A neutral Se vacancy (site 1 of 2) in a sheet of As2Se3 (30-atom cell) was studied in GGA-PBE, where its electron affinity equals 3.62 eV.

A neutral vacant S site (site 3 of 7) in ordered WSe$_{0.25}$S$_{1.75}$ [Cm, #8] (24-atom cell) was studied in HSE06@PBE, where its calculated widest gap near the Fermi level equals 0.855 eV and its calculated gap between filled and empty levels equals 0.855 eV.

BaCa$_2$As$_2$(1 0 0) surface [Cmc2$_1$, #36] (4.6 Å film) was studied in GGA-PBEsol, where its mean distance to the nearest neighbour equals 2.918 Å, its distance between the film's outermost nuclei equals 5.094 Å and its shortest distance between two atoms equals 2.836 Å.

Within GGA-PBE, a (110) film of Fe (about 10 Å thick) (remark: doubtful) is found to have a height between the outermost atoms of 8.082 Å.

An isolated sheet of tungstenite (tungsten(IV) sulfide) [P6$_3$/mmc, #194] (5 layers) was studied in rev-vdW-DF2, where its calculated band gap equals 1.08 eV. When WS2 (2H, P63/mmc) is measured, the optical gap is 1.99 eV (monolayer, film, photoluminescence).

Within DFT-LDA, LiCaGaAs$_2$(11$\bar{2}$0) surface [P3m1, #156] (8.3 Å film) (remark: doubtful: it includes the strain energy of another functional's geometry) is found to have a surface energy of 0.77 J/m2.

A neutral vacant Zr site in ordered Hf$_{0.6}$Zr$_{0.4}$N [C2/m, #12] (30-atom cell, from the pure elements) was studied in GGA-PBEsol (remark: doubtful: it relaxed to a cell whose proportions differ from the given one's by over 8%), where its formation energy equals 3.33 eV.

A Cu dopant on an Ir site in Mn$_2$IrCoGe$_2$ [P$\bar{6}$m2, #187] (1 in 6) was studied in GGA-PBEsol, where its density of states within about 0.4 eV of the Fermi level equals 0.718 states/eV per atom, its spin polarisation near the Fermi level equals -11.26 %, its net spin moment of the cell equals 36.56 μB and its largest spin moment on one atom equals 2.732 μB.

Within HSE03, zinc-blende BP [F-43m] is found to have a calculated widest gap near the Fermi level of 1.807 eV and a calculated gap between filled and empty levels of 1.807 eV. Experiment gives BP (F-43m) a band gap of 2.0 eV (298 K).

The (11-20) surface of RuRh [R-3m] (8.0 Å film) was studied in GGA-PBEsol, where its mean distance to the nearest neighbour equals 2.544 Å, its distance between the film's outermost nuclei equals 6.501 Å and its shortest distance between two atoms equals 2.508 Å.

Within WC, the (110) surface of ZnTe [F-43m] (4.4 Å film) is found to have an electron affinity of 2.99 eV. As measured, ZnTe (cubic, F-43m) has an electron affinity of 3.5 eV.

An In dopant on a Pd site in caesium tetrachloropalladate(II) [P4/mmm, #123] (1 in 4) was studied in HSE06@PBE, where its calculated widest gap near the Fermi level equals 2.150 eV, its calculated gap between filled and empty levels equals 1.031 eV, its net spin moment of the cell equals 1 μB and its largest spin moment on one atom equals 0.221 μB.

A vanadium dopant on a W site (site 2 of 2) in ordered W$_{0.75}$Mo$_{0.25}$O$_3$ [Pmm2, #25] (1 in 6) was studied in rVV10 (remark: doubtful: it includes the strain energy of another functional's geometry), where its substitution energy equals 1.66 eV.

Within GGA-PBEsol, a Ni dopant on an Au site in LaAuO$_2$ [R$\bar{3}$m, #166] (25% Ni) is found to have a lattice constant a of 3.861 Å, a lattice constant c of 17.34 Å, a mean distance from the doped site to its 2 nearest neighbours of 1.785 Å and a change in volume per atom of -1.769 %.

Within GGA-PBE, PdNiSi$_2$(1 0 0) surface [Pmn2$_1$, #31] (10.2 Å film) is found to have a density of states within about 0.2 eV of the Fermi level of 0.367 states/eV per atom.

Within GGA-PBEsol, an Al dopant on a Cu site in BaCu$_2$As$_2$ [I4/mmm, #139] (1 in 10) is found to have a substitution energy of -0.57 eV.

Within GGA-PBE, double perovskite barium yttrium niobate(1 1 0) surface (12.0 Å film) is found to have an ionization potential of 5.24 eV.

Within PBE+D3(BJ), WSTe [R3m, #160] is found to have a volume of 20.6 Å³/atom.

Within GGA-PBEsol, a Si dopant on a P site in a sheet of Fe$_2$PCl (11.1% Si) is found to have a height between the outermost atoms of 3.223 Å, a mean distance from the doped site to its 4 nearest neighbours of 2.296 Å and a change in area per atom of 0.166 %.

Within PET-MAD-S 1.6 (machine-learned potential), KPt2Se3 [R-3m] is found to have a volume of 25.8 Å³/atom.

Bi$_4$Te$_3$SSe$_2$ [Pm, #6] was studied in MACE-MPA-0+D3(BJ) (machine-learned potential), where its volume equals 30.9 Å³/atom.

ordered Hf$_{0.5}$Zr$_{0.5}$C(11$\bar{2}$0) surface [P$\bar{6}$m2, #187] (10.0 Å film) was studied in PW91, where its work function equals 2.90 eV.

Within r²SCAN, WMo$_2$VS$_3$O$_5$ [Cm, #8] (remark: doubtful: it includes the strain energy of another functional's geometry) is found to have an energy of mixing from WMo2VS8 and WMo2VO8 in the Cm structure of 47.51 meV/atom.

Within r²SCANh, a neutral vacant Ba site in tetragonal perovskite barium metatitanate (40-atom cell) is found to have a calculated widest gap near the Fermi level of 2.296 eV, a calculated gap between filled and empty levels of 0.000 eV and a largest spin moment on one atom of 0.163 μB. As measured, BaTiO3 (P4mm) has a band gap of 3.3 eV (n-type).